LaAgSb2 (P4/nmm): calculated and measured properties

Thermal expansion at 300 K
- experiment: 15 10⁻⁶/K (single crystal, 300 K, capacitive dilatometry of Bud'ko et al.)
- calculated, PET-OMAD-S (machine-learned potential): 14.83 10⁻⁶/K
- calculated, GGA-PBEsol: 13.65 10⁻⁶/K